DFT results

Calculations on hexagonal RhSnTb (space group P6̄2m) with r²SCAN yield a mean atomic volume of 21.0 A^3/atom.

Calculations on orthorhombic O₇SbY₃ (space group Cmcm) with r²SCAN yield a mean atomic volume of 13.2 A^3/atom.

With r2SCAN+rVV10, we obtain for tetragonal F₄LaO₂Ta (space group I4/m) a mean atomic volume of 14.2 A^3/atom.

Calculations on PrNiP2 (space group I-4m2) with r²SCAN yield a mean atomic volume of 17.9 A^3/atom.

With r2SCAN+rVV10, we obtain for GeF2 (space group P212121) a mean atomic volume of 15.2 A^3/atom. When GeF2 (P212121) is measured, the volume is 16.73 Å³/atom (diffraction).

Calculations on monoclinic CsF₂Tl (space group P2₁/m) with r²SCAN yield a mean atomic volume of 24.9 A^3/atom.

With r2SCAN+rVV10, we obtain for orthorhombic BiLaPd (space group Pmmn) a mean atomic volume of 27.4 A^3/atom.

Calculations on monoclinic S₃SiSn (space group C2/c) with r2SCAN+rVV10 yield a mean atomic volume of 23.3 A^3/atom.

With r²SCAN, we obtain for monoclinic Co₃Pu (space group C2/m) a mean atomic volume of 14.3 A^3/atom.

Calculations on orthorhombic NbPS (space group Immm) with r²SCAN yield a mean atomic volume of 16.4 A^3/atom. Measurements on NbPS (Immm) find a volume of 16.08 Å³/atom (diffraction).

Calculations on tetragonal CaS₃Y₂ (space group I4/mmm) with r²SCAN yield a mean atomic volume of 21.5 A^3/atom.

Calculations on orthorhombic InNdTe₃ (space group Cmcm) with r²SCAN yield a mean atomic volume of 31.8 A^3/atom.

With GGA-PBE, we obtain for cubic PdRuY₂ (space group Fm3̄m) a mean atomic volume of 20.7 A^3/atom.

With HSE06+D3, we obtain for orthorhombic Al₂CO (aluminium monoxycarbide) (space group Pmc2₁) a mean atomic volume of 10.8 A^3/atom.

Calculations on tetragonal CaH₄Rb₂ (space group I4/mmm) with r²SCAN yield a mean atomic volume of 21.2 A^3/atom. Experiment gives it a volume of 21.57 Å³/atom (diffraction).

Calculations on Nb5Ga4 (space group P63/mcm) with r²SCAN yield a mean atomic volume of 16.6 A^3/atom. Measurements on it find a volume of 16.60 Å³/atom (diffraction).